HSE gives AgPS (Pnma) a volume of 21.0 Å³ per atom.
optPBE-vdW predicts that Mo2CuRh (I4/mmm) has a volume of 14.5 Å³ per atom.
GGA-PBEsol predicts that Hf2GaO (P63/mmc) has a volume of 15.0 Å³ per atom.
GGA-PBEsol gives CsTlO2 (R-3m) a volume of 18.0 Å³ per atom.
r²SCAN gives Pd3AuInSn (P3m1) a volume of 17.1 Å³ per atom.
rSCAN gives CsCdSb (P63/mmc) a volume of 41.1 Å³ per atom.
DFT-LDA gives Si3Sb4 (P63/m) a volume of 31.0 Å³ per atom.
AM05 gives SrPbBr2Cl2 (P-4m2) a volume of 30.8 Å³ per atom.
r²SCAN predicts that SiGeN2O (P1) (+1.5% (001) biaxial strain) has a volume of 12.5 Å³ per atom.
r²SCAN predicts that HfV3Si2C6 (P3m1) has a volume of 11.7 Å³ per atom.
revTPSS gives Sc2Se3 (scandium(III) selenide) (R-3c) a volume of 24.2 Å³ per atom.
HSE predicts that MoW3O12 (Cm) has a volume of 13.9 Å³ per atom.
GGA-PBEsol gives RuPdGe2 (P4/mmm) a volume of 14.3 Å³ per atom.
MACE-MPA-0 (machine-learned potential) gives BaB2PbO6 (R-3) a volume of 14.3 Å³ per atom.
rMS-RPBEl predicts that Al3BN2P2 (P3m1) has a volume of 13.3 Å³ per atom.
DFT-LDA gives IrCuZnGa (I-4m2) a volume of 12.8 Å³ per atom.
r²SCAN predicts that AlB2P3 (P3m1) has a volume of 14.4 Å³ per atom.
HSE gives MoSi2-type Ti2Pd (I4/mmm) (-2.25% uniaxial strain along [100]) a volume of 15.8 Å³ per atom. In the lab, unstrained Ti2Pd (I4/mmm) shows a volume of 16.00 Å³/atom (diffraction).
GGA-PBEsol predicts that GaAlN2 (P4/nmm) (at a pressure of 2 GPa) has a volume of 8.8 Å³ per atom.
r²SCAN predicts that LaAu4In (F-43m) has a volume of 21.2 Å³ per atom.
TM predicts that Mo6GeSi2 (P-62m) has a volume of 14.7 Å³ per atom.
r²SCAN predicts that InNbO4 (indium niobate) (Pnc2) (+1.2% (001) biaxial strain) has a volume of 12.3 Å³ per atom. In experiments on unstrained InNbO4 (P2/c), the volume is 11.96 Å³/atom (diffraction).
B3LYP predicts that Ti2Si5C7 (R3m) has a volume of 11.3 Å³ per atom.
r2SCAN+D3(BJ) gives cubic nitrogen dioxide (remark: doubtful) a volume of 12.7 Å³ per atom. As measured, it has a volume of 12.94 Å³/atom (100 K, diffraction).